First-principles data

Calculations on ScBiO₃ (Cc) (uniaxially strained by -0.75% along [001]) with B3PW91 yield a calculated E_gap of 4.15 eV.
With r²SCAN, we obtain for Y₆In₃O₂ (I4/mmm) a calculated E_gap of 0.00 eV.
Calculations on MnRh₂WO₈ (P2/m) with HSE yield a calculated E_gap of 0.00 eV.
Calculations on RbFeF₆ (R3̄) with vdW-DF-cx yield a calculated E_gap of 1.53 eV.
With r²SCAN+rVV10, we obtain for Ti₃PtS₄Te₄ (P2/m) (in the Hf₃PtS₄Te₄ lattice) a calculated E_gap of 0.00 eV.
With HSE, we obtain for NiCu₄ (P4₂/m) a calculated E_gap of 0.00 eV. Experimentally, Cu0.8Ni0.2 (alloy) has a band gap of 0 eV (metallic, no gap).
With HISS, we obtain for MnNi₆Ga (P6̄m2) a calculated E_gap of 0.00 eV.
Calculations on SnSeS (P3m1) with HSE06+D3(BJ) yield a calculated E_gap of 1.25 eV. Experimentally, SnSeS (alloy, P-3m1) has a band gap of 1.59 eV (nanostructure, diffuse reflectance).
Calculations on Ag₅Sn₂ (P1̄) with vdW-DF-cx yield a calculated E_gap of 0.00 eV.
Calculations on K₃BSb₂ (C2/c) (in the K₃BAs₂ lattice) with GGA-PBEsol yield a calculated E_gap of 0.98 eV.
With r²SCAN, we obtain for V₂WFe (Fm3̄m) a calculated E_gap of 0.00 eV.
With r²SCAN, we obtain for Pb₂GeCdTe₄ (Cmmm) a calculated E_gap of 0.00 eV.
Calculations on Pb6Cd4Se4TeS5 (Pm) (-4.5% uniaxial strain along [100]) with r²SCAN yield a calculated E_gap of 0.47 eV.
With GGA-PBEsol, we obtain for NaP₃O₈ (C2/m) (uniaxially strained by -1% along [001]) a calculated E_gap of 4.52 eV.
With r²SCAN, we obtain for Ga4Al3P2As5 (Imm2) (at 2 GPa) a calculated E_gap of 1.66 eV.
Calculations on Ba2LaTaO6 (C2/m) (+0.5% uniaxial strain along [100]) with WC yield a calculated E_gap of 3.52 eV.
With DFT-LDA, we obtain for Ga6As3P2Sb (Cm) (+2% uniaxial strain along [001]) (remark: doubtful: the gap is so narrow that the bands may be crossed or inverted) a calculated E_gap of 0.06 eV.
Calculations on V₆MnCo (Amm2) with r²SCAN yield a calculated E_gap of 0.00 eV.
Calculations on C₁₈H₄I₄N₄S₄ (P1̄) with M06-HF yield a calculated E_gap of 7.19 eV.
Calculations on NbPt2Se4Te2 (Cm) (+1% uniaxial strain along [010]) with rev-vdW-DF2 yield a calculated E_gap of 0.00 eV.
Calculations on BaPtCdGa₂ (I4̄m2) (uniaxially strained by -2.25% along [110]) with HSE yield a calculated E_gap of 0.00 eV.
With GGA-PBEsol, we obtain for NaF₅ (I4₁/amd) (external pressure of 10 GPa) a calculated E_gap of 1.02 eV.
Calculations on Pd₂AgCu₂In (P6̄m2) (external pressure of 16 GPa) with HSE12s yield a calculated E_gap of 0.00 eV.
With PBE0, we obtain for In5P4Sb (I-4m2) (+1.5% uniaxial strain along [001]) a calculated E_gap of 1.22 eV.